Simulation summary

r²SCAN predicts that Ni2Si2Y in I4/mmm (remark: without LO-TO splitting) has a highest zone-center phonon frequency of 387 cm⁻¹.
rVV10 gives ZrVI6 in P-31m (at 8 GPa) (remark: not the ground state; without LO-TO splitting) a highest zone-center phonon frequency of 238 cm⁻¹.
HSE06 gives Fe2Ge2La in I4/mmm (+0.8% strain applied along the [100] axis) (remark: without LO-TO splitting) a highest zone-center phonon frequency of 336 cm⁻¹.
MACE-MPA-0 (machine-learned potential) predicts that InPd3 in Pm-3m (-0.75% isotropic strain within the (111) plane) (remark: without LO-TO splitting) has a highest zone-center phonon frequency of 179 cm⁻¹.
r2SCAN+D3(BJ) predicts that InSbS3 in C2/m (-1% biaxial strain in the (100) plane) (remark: without LO-TO splitting) has a highest zone-center phonon frequency of 326 cm⁻¹.
SevenNet-l3i5+D3(BJ) (machine-learned potential) predicts that La3NOS2 in C2/m (remark: without LO-TO splitting) has a highest zone-center phonon frequency of 553 cm⁻¹.
PBEsol predicts that AlCoO3 in R-3 (remark: without LO-TO splitting) has a highest zone-center phonon frequency of 719 cm⁻¹.
HSE03+SOC predicts that CaO6SrZr2 in Imm2 (remark: without LO-TO splitting) has a highest zone-center phonon frequency of 801 cm⁻¹.
HSE06 gives Al2AuPt2Ru in P-4m2 (remark: without LO-TO splitting) a highest zone-center phonon frequency of 360 cm⁻¹.
r²SCAN predicts that cesium hydrogen sulfide in P2_1/m (remark: without LO-TO splitting) has a highest zone-center phonon frequency of 2662 cm⁻¹.
MACE-MPA-0 (machine-learned potential) predicts that AlCoMn in P4/nmm (remark: without LO-TO splitting) has a highest zone-center phonon frequency of 306 cm⁻¹.
PET-OMAD-S (machine-learned potential) predicts that niobium diphosphide in C2/m (remark: without LO-TO splitting) has a highest zone-center phonon frequency of 397 cm⁻¹.
PBEsol predicts that 6H-carborundum (+1% isotropic strain within the (11-20) plane) (remark: without LO-TO splitting) has a highest zone-center phonon frequency of 912 cm⁻¹. In the lab, unstrained SiC (3-layer polytype, F-43m) shows a highest zone-centre phonon of 795 cm⁻¹ (Raman).
HSE06 predicts that Al2W in Cmcm (remark: without LO-TO splitting) has a highest zone-center phonon frequency of 434 cm⁻¹.
SevenNet-l3i5 (machine-learned potential) predicts that Sr2ThLi2Te5 in C2/m (remark: without LO-TO splitting) has a highest zone-center phonon frequency of 312 cm⁻¹.
r²SCAN predicts that gamma-C2S in Pnma (remark: without LO-TO splitting) has a highest zone-center phonon frequency of 935 cm⁻¹.